{"compound": "ordered In0.5GaAl0.5O3", "space_group": "Cm", "method": "DFT-PBEsol", "unit-cell edge length a [angstrom]": 12.32, "unit-cell parameter b [angstrom]": 3.073, "c-axis lattice parameter [angstrom]": 5.984}
{"compound": "InGaP2", "space_group": "Pmn21", "system": "(100) surface, 8.0 Å film", "method": "HSE06@PBE", "calculated VBM–CBM gap [eV]": 2.40, "measured": "bulk InGaP2 (alloy, F-43m): band gap = 1.9 eV (295 K)"}
{"compound": "Hf6O", "space_group": "P-31c", "system": "C_{O} center, with 25% carbon", "method": "MS2", "density of states within about 0.4 eV of the Fermi energy [states/eV per atom]": 0.593}
{"compound": "B6La", "space_group": "Pm-3m", "system": "(111)-oriented surface, t_film = 4.8 Å", "method": "r2SCAN+rVV10", "remark": "doubtful: it includes the strain energy of another functional's geometry", "surface energy σ [J/m²]": 1.91}
{"compound": "ordered SrHf0.5Ti0.5O3", "space_group": "I4/m", "system": "(100)-oriented surface, t_film = 11.3 Å", "method": "DFT-PBE", "surface energy σ [J/m²]": 1.00}
{"compound": "ordered W0.5Mo0.5N", "space_group": "P3m1", "system": "(11-20)-oriented surface, t_film = 4.4 Å", "method": "DFT-PBE", "remark": "doubtful: it includes the strain energy of another functional's geometry", "surface energy σ [J/m²]": 1.40}
{"compound": "NaSbTe2", "space_group": "R-3m", "method": "DFT-r2SCAN", "unit-cell edge length a [angstrom]": 4.402, "c-axis lattice parameter [angstrom]": 22.70}
{"compound": "ordered Sn0.5Ge1.5SiN4", "space_group": "Pm", "method": "HSE06@PBE", "calculated VBM–CBM gap [eV]": 3.34}
{"compound": "GaTi2", "space_group": "P63/mmc", "system": "(10-10)-oriented surface, t_film = 11.6 Å", "method": "DFT-PBEsol", "average nearest-neighbor distance [angstrom]": 2.595, "geometric slab thickness excluding atomic radii [angstrom]": 10.39, "shortest interatomic distance [angstrom]": 2.555}
{"compound": "AsIn3Sb2", "space_group": "P3m1", "method": "DFT-PBEsol", "unit-cell edge length a [angstrom]": 4.497, "c-axis lattice parameter [angstrom]": 11.02}
{"compound": "rocksalt CdS", "system": "(110)-oriented surface, t_film = 5.7 Å", "method": "DFT (LDA)", "remark": "doubtful: it includes the strain energy of another functional's geometry", "surface energy σ [J/m²]": 0.95}
{"compound": "InN3Sc2", "space_group": "I4/mmm", "system": "V_{Sc}^0 center, simulation box of 30 atoms", "method": "DFT-PBE", "remark": "doubtful: the moment doesn't fit the electron count, so bands are partly filled on this k-mesh", "net μ_spin per cell [Bohr magnetons]": 1.874, "maximum spin magnetic moment on a single atom [Bohr magnetons]": 0.138}
{"compound": "C3GeSi4Sn2", "space_group": "Cm", "method": "MACE-MPA-0 (machine-learned potential)", "remark": "doubtful: it relaxed to a cell whose proportions differ from the given one's by over 8%", "transverse acoustic velocity v_T in polycrystalline form [km s⁻¹]": 2.811, "Debye temperature Θ_D from the average sound velocity [K]": 371.0}
{"compound": "body-centered cubic Sr", "system": "(110)-oriented surface, t_film = 6.6 Å", "method": "PW91", "remark": "doubtful", "density of states within about 0.2 eV of the Fermi energy [states/eV per atom]": 1.136}
{"compound": "Al2As5B3", "space_group": "Cm", "system": "S_{As} center (site 4 of 5), 1 in every 15 substituted", "method": "SevenNet-0 (machine-learned potential)", "energy of substitution [eV]": 0.29}
{"compound": "Te2Zr", "space_group": "P-3m1", "system": "2D sheet, 3 monolayers", "method": "PBE+rVV10L", "work function [eV]": 4.94}
{"compound": "r-BN", "system": "O_{i}^0 center, simulation box of 50 atoms", "method": "DFT-HSE06", "calculated maximum bandgap in the neighbourhood of the Fermi energy [eV]": 4.808, "calculated HOMO-LUMO gap [eV]": 4.808, "measured": "undoped BN (3-layer polytype, R3m): optical gap = 5.95 eV (8 K, micro-photoluminescence)"}
{"compound": "orthorhombic ZnSiN2", "space_group": "Pna21", "system": "(100) surface, 7.9 Å film", "method": "DFT-PBE", "remark": "doubtful: it includes the strain energy of another functional's geometry", "surface energy σ [J/m²]": 2.09}
{"compound": "ordered Hf0.5Ti0.5Si", "space_group": "P21/m", "system": "(010)-oriented surface, t_film = 7.4 Å", "method": "optB88-vdW", "work function [eV]": 3.93}
{"compound": "MoSTe", "space_group": "P-3m1", "system": "sheet, 2 layers", "method": "DFT-HSE06", "calculated VBM–CBM gap [eV]": 1.34}
{"compound": "In3O6Sc", "space_group": "R3", "method": "DFT-PBE", "CBM effective mass [m0]": 0.28}
{"compound": "CaLaSn", "space_group": "P63/mmc", "method": "DFT-r2SCAN", "E_form [eV atom⁻¹]": -0.71}
{"compound": "Si2Sn", "space_group": "C2/m", "system": "(100)-oriented surface, H-passivated thin film, t = 12.3 Å", "method": "DFT-HSE06", "calculated VBM–CBM gap [eV]": 1.23}
{"compound": "AlN3ScY", "space_group": "C2/c", "method": "DFT-r2SCAN", "directional harmonic mean hole mass ⟨1/m_h*⟩⁻¹ [m0]": 0.436, "VRH shear modulus G [GPa]": 106.8, "Hill Young's modulus E_H [GPa]": 270.8, "ω_max(Γ) of the simulation cell [cm⁻¹]": 682.4}
{"compound": "ScAl2N3", "space_group": "P-3m1", "system": "(10-10) surface, 9.1 Å film", "method": "DFT-HSE06", "CBM depth below vacuum [eV]": 2.56}
{"compound": "Al", "space_group": "Fm-3m", "method": "DFT-r2SCAN", "unit-cell edge length a [angstrom]": 3.995, "mass per unit volume [g/cm³]": 2.811, "average nearest-neighbor distance [angstrom]": 2.825, "shortest interatomic distance [angstrom]": 2.825, "measured": "a = 4.05 Å (99.971% purity), density = 2.7 g/cm³ (cast)"}
{"compound": "Ge3LaRh", "space_group": "I4mm", "system": "(100)-oriented surface, t_film = 4.4 Å", "method": "DFT-r2SCAN", "surface energy σ [J/m²]": 1.07}
{"compound": "C54 Si2Ti", "method": "WC", "density of states within about 0.2 eV of the Fermi energy [states/eV per atom]": 0.364}
{"compound": "I6PbSn", "space_group": "R3", "method": "DFT (LDA)", "calculated E_g^dir [eV]": 0.725}
{"compound": "bcc Nb", "system": "(111)-oriented surface, t_film = 7.5 Å", "method": "DFT (LDA)", "work function [eV]": 3.99, "measured": "work function = 4.36 eV (bcc, single crystal, (111) face)"}
{"compound": "BiInSb2Te6", "space_group": "Imm2", "system": "neutral Te vacancy (site 6 of 6), 30-atom cell", "method": "DFT-PBE", "mean outward relaxation of the nearest neighbours around the defect [angstrom]": 0.056, "displacement d_max of the most displaced host atom [angstrom]": 0.224}
{"compound": "PdPtSi2", "space_group": "Pmn21", "system": "(100)-oriented surface, t_film = 7.1 Å", "method": "PET-MAD-S 1.6 (machine-learned potential)", "surface energy σ [J/m²]": 1.53}